formula  symmetry  system  functional  remark  result  expt.
trigonal ordered In$_{0.5}$Ga$_{0.5}$As$_{0.75}$Sb$_{0.25}$  P3m1, no. 156  ε$_{biax}$ = +0.5% in the (0001) plane  PET-OMat-S (machine-learned potential)  -  elastic strain energy 0.409 meV atom⁻¹; ⟨σ$_{∥}$⟩ (tension positive) 0.461 GPa  -
cubic tungsten triselenide  Pm-3m, no. 221  ε$_{biax}$ = +0.8% in the (001) plane  GFN1-xTB (tight binding)  -  theoretical energy band gap 0.00 eV  -
tetragonal TiNi$_{2}$Si$_{2}$  I4/mmm, no. 139  10 GPa  DFT-PBEsol  without LO-TO splitting  ω$_{max}$(Γ) 606 cm-1  -
monoclinic V$_{4}$C$_{3}$  C2/m, no. 12  -  HSE12s  doubtful: it includes the strain energy of another functional's geometry  total energy with respect to the Cmmm structure 35.51 meV atom⁻¹  -
tetragonal bismuth niobate  I4$_{1}$/amd, no. 141  -  PET-OMAD-S (machine-learned potential)  without LO-TO splitting  ω$_{max}$(Γ) 855 cm-1  BiNbO4 (Pnna): highest zone-centre phonon 894 cm⁻¹ (powder, Raman scattering at room temperature)
tetragonal WFe$_{4}$  I4/mmm, no. 139  -  HISS  doubtful: it relaxed to a cell whose proportions differ from the given one's by over 8%  electronic density of states near the Fermi level (within about 0.2 eV) 0.327 states/eV per atom; spin polarization ratio near the Fermi energy 2.79 %; largest atomic spin magnetic moment 3.179 μB  -
tetragonal aluminum phosphate  I-4, no. 82  -  DFT-PBEsol  -  bulk elastic modulus 19 GPa  AlPO4 (α-quartz type, P3121): bulk modulus 29.3 GPa (298 K, adiabatic, Hill average from single-crystal constants, ultrasonic pulse)
tetragonal Ba$_{3}$Ga$_{2}$O$_{6}$  I4/mmm, no. 139  -  DFT-HSE06  -  theoretical energy band gap 2.42 eV  -
tetragonal Na$_{2}$AgPO$_{4}$  I-42m, no. 121  -  DFT-PBEsol  -  V/N 13.6 Å^3/atom  -
CsKGa2Pb2  P4mm  -  DFT-PBEsol  without LO-TO splitting  ω$_{max}$(Γ) 147 cm-1  -
YIn2GaN4  Pm  -  DFT-r2SCAN  -  hole effective mass (harmonic mean over directions) 1.915 m_0  -
trigonal CrGa$_{2}$O$_{4}$  P-3m1, no. 164  -  rVV10  -  V/N 12.0 Å^3/atom  -